{"formula": "CrWS2Se2", "sg": "P3m1", "case": "-2% biaxial strain in the (0001) plane", "xc": "PBE+D3(BJ)", "lattice constant a [Å]": 3.097, "lattice parameter c [Å]": 12.41}
{"formula": "tin silicide SnSi3", "sg": "P3m1", "case": "(11-20) facet, 6.0 Å film with H-terminated surfaces", "xc": "PBEsol", "EA [eV]": 3.11}
{"formula": "Ge4Se3Te", "sg": "Cmc21", "case": "two-dimensional crystal, number of layers: 1", "xc": "HSE06@PBE", "ionisation energy [eV]": 4.57}
{"formula": "TiNbCoRu", "sg": "Imma", "xc": "WC", "D(E) averaged from about 0.4 eV below to about 0.4 eV above EF [states/eV per atom]": 0.830, "near-EF spin polarization [%]": 17.24, "largest single-site spin moment (m_max) [μB]": 1.259}
{"formula": "InAgSTe", "sg": "R3m", "xc": "PBEsol", "lattice constant a [Å]": 3.961, "lattice parameter c [Å]": 19.93}
{"formula": "Pt2Mo-type VNi2", "sg": "Immm", "case": "neutral V-on-Ni antisite, 27-atom cell", "xc": "r2SCAN", "mean radial shift ⟨Δr⟩ of the defect's first neighbours (negative if inward) [Å]": 0.012, "max. displacement of host atoms [Å]": 0.157}
{"formula": "In3GaO6", "sg": "R3", "xc": "PBE", "theoretical energy gap [eV]": 1.42}
{"formula": "scheelite-type hafnium germanate", "case": "Bi incorporated on the Ge sublattice, site fraction 1/4", "xc": "PBE", "lattice constant a [Å]": 5.022, "lattice parameter c [Å]": 10.71, "⟨dNN⟩ (dopant site, 4-fold coordination) [Å]": 2.121, "relative change in volume per atom [%]": 5.737}
{"formula": "GeSi3C3Sn(11-20) slab", "sg": "P3m1", "case": "8.4 Å thin film", "xc": "PBE+D3", "D(E) averaged from about 0.2 eV below to about 0.2 eV above EF [states/eV per atom]": 0.274}
{"formula": "ruthenium diselenide(100) slab", "sg": "Pnnm", "case": "12.3 Å thin film", "xc": "PBEsol", "electron work function [eV]": 4.80}
{"formula": "Tl2O", "sg": "R-3m", "case": "sheet, 4 layers", "xc": "r²SCAN+D3(BJ)", "theoretical energy gap [eV]": 1.02}
{"formula": "TaWSSe3", "sg": "P3m1", "case": "V substituting for Ta, 1 in 4", "xc": "PBE+D3(BJ)", "D(E) averaged from about 0.4 eV below to about 0.4 eV above EF [states/eV per atom]": 0.350, "near-EF spin polarization [%]": -7.08, "total spin magnetic moment of the cell [μB]": 1.708, "largest single-site spin moment (m_max) [μB]": 0.903}
{"formula": "indium monoiodide(001) slab", "sg": "Cmcm", "case": "11.7 Å thin film", "xc": "HSE06", "EA [eV]": 3.42}
{"formula": "PtSeS", "sg": "P3m1", "case": "neutral Pt monovacancy (next to 6 S), pure-element reservoirs, 36-atom supercell", "xc": "MACE-MPA-0 (machine-learned potential)", "remark": "doubtful: it includes the strain energy of another functional's geometry", "E_f [eV]": 3.16}
{"formula": "niobium tungsten molybdenum telluride NbWMo2Te8", "sg": "P-6m2", "xc": "PBE", "D(E) averaged from about 0.4 eV below to about 0.4 eV above EF [states/eV per atom]": 0.285}
{"formula": "palladium nickel silicide PdNiSi4", "sg": "R-3m", "case": "(11-20) facet, 5.9 Å thin film", "xc": "PBE", "remark": "doubtful", "D(E) averaged from about 0.2 eV below to about 0.2 eV above EF [states/eV per atom]": 0.479}
{"formula": "MgSnN2", "sg": "R3m", "case": "(11-20) surface, 3.4 Å film", "xc": "r²SCAN+D3(BJ)", "EA [eV]": 4.11}
{"formula": "CsCl-type caesium iodide(110) slab", "case": "12.7 Å thin film", "xc": "PBEsol", "EA [eV]": 1.50, "experiment": "CsI (Pm-3m): electron affinity 0.1 eV"}
{"formula": "digold trioxide(010) slab", "sg": "Fdd2", "case": "6.4 Å thin film", "xc": "PBE", "ionisation energy [eV]": 6.56}
{"formula": "cubic K3Bi", "sg": "Fm-3m", "xc": "r2SCAN", "V/N [Å³ per atom]": 39.9, "experiment": "K3Bi (P63/mmc): volume 45.17 Å³/atom (diffraction)"}
{"formula": "radium", "case": "thin film exposing the (110) face, t ≈ 11 Å, outermost Ra atoms replaced with Mo", "xc": "rev-vdW-DF2", "electron work function [eV]": 3.96}
{"formula": "Ag3In", "sg": "C2/m", "case": "(100) surface, 15.1 Å film", "xc": "r2SCAN", "electron work function [eV]": 4.25}
{"formula": "1T-HfS2", "sg": "P-3m1", "case": "sheet, 4 layers", "xc": "LDA", "ionisation energy [eV]": 6.23}
{"formula": "calcium dichloride", "case": "thin film exposing the (111) face, with a thickness of about 8 Å", "xc": "PBEsol", "EA [eV]": 2.11}